Simulation summary

At the DFT-LDA level, TaTiHfN3 [P-3m1] (under biaxial strain of -0.75% in the (0001) plane) shows a volume of 10 Å³/atom.
As measured, Al2Au (Fm-3m) has a volume of 18.00 Å³/atom (diffraction). At the GGA-PBE level, purple plague (Al2Au) [Fm-3m] shows a volume of 19 Å³/atom.
Measurements on unstrained NaH2AlCO5 (Imma) find a volume of 9.84 Å³/atom (diffraction). According to PET-OMat-S (machine-learned potential), NaH2AlCO5 [Imma] (under uniaxial strain of +2% in the [001] direction) has a volume of 10 Å³/atom.
According to PET-OMat-S (machine-learned potential), Ni2VRuSi8 [P4/mmm] has a volume of 14 Å³/atom.
In experiments on unstrained TiO2 (P42/mnm), the volume is 10.41 Å³/atom (diffraction). At the Buckingham (force field) level, rutile (TiO2) (under biaxial strain of -1% in the (001) plane) shows a volume of 10 Å³/atom.
In experiments on Fe (Im-3m), the volume is 11.64 Å³/atom (10 K, diffraction). According to EAM (force field), bcc Fe [Im-3m] has a volume of 12 Å³/atom.
At the GFN1-xTB (tight binding) level, ordered InP0.5As0.5 [Pmn2_1] shows a volume of 27 Å³/atom.
At the SevenNet-0 (machine-learned potential) level, SnTiPb2O6 [Pmm2] (under biaxial strain of +1.2% in the (001) plane) shows a volume of 14 Å³/atom.
At the PET-OMAD-S (machine-learned potential) level, Ni2BaP2 [I4/mmm] shows a volume of 18 Å³/atom.
Experiment gives VO2 (P21/c) a volume of 9.79 Å³/atom (diffraction). At the GGA-PBEsol level, VO2 [Fm-3m] shows a volume of 9 Å³/atom.
At the DFT-LDA level, AlCo2Ru [Fm-3m] shows a volume of 12 Å³/atom.
In experiments on BaCu2O2 (I41/amd), the volume is 16.48 Å³/atom (diffraction). At the rigid-ion Morse (force field) level, BaCu2O2 [I41/amd] (remark: doubtful: it relaxed to a cell whose proportions differ from the given one's by over 8%) shows a volume of 16 Å³/atom.